DFT results

VPtSi [F-43m] by DFT (PBE) -> atomic volume 16.5 Å³/atom
FePtNi6 [P4/mmm] by DFT (PBEsol) -> atomic volume 11.2 Å³/atom
TaSi3C4 [Cm], +1% (100) biaxial strain by PET-OMat-S (machine-learned potential) -> atomic volume 11.1 Å³/atom
MgZnIn4O8 [F-43m] by SevenNet-l3i5 (machine-learned potential) -> atomic volume 13.3 Å³/atom
In5NAs4 [I-4m2] by GFN1-xTB (tight binding) -> atomic volume 25.1 Å³/atom
SmDyCrSi2 [C2/m] by DFT (PBE) -> atomic volume 20.7 Å³/atom
CdSnN2 [R3m] by DFT (PBE) -> atomic volume 16.3 Å³/atom
NbMo3N4 [P2/m] by SCAN -> atomic volume 10.2 Å³/atom
Sn3GeO8 [C2/m], -3% uniaxial strain along [100] by rigid-ion Morse (force field) -> atomic volume 11.2 Å³/atom
KNdTe2 [R-3m] by DFT (PBEsol) -> atomic volume 36.1 Å³/atom [measured: volume = 36.97 Å³/atom (diffraction)]
BeZnS2 [R3m], +2% (0001) biaxial strain by DFT (PBEsol) -> atomic volume 17.2 Å³/atom
Ni2AsBr [P-4m2] by PET-OMat-S (machine-learned potential) -> atomic volume 18.7 Å³/atom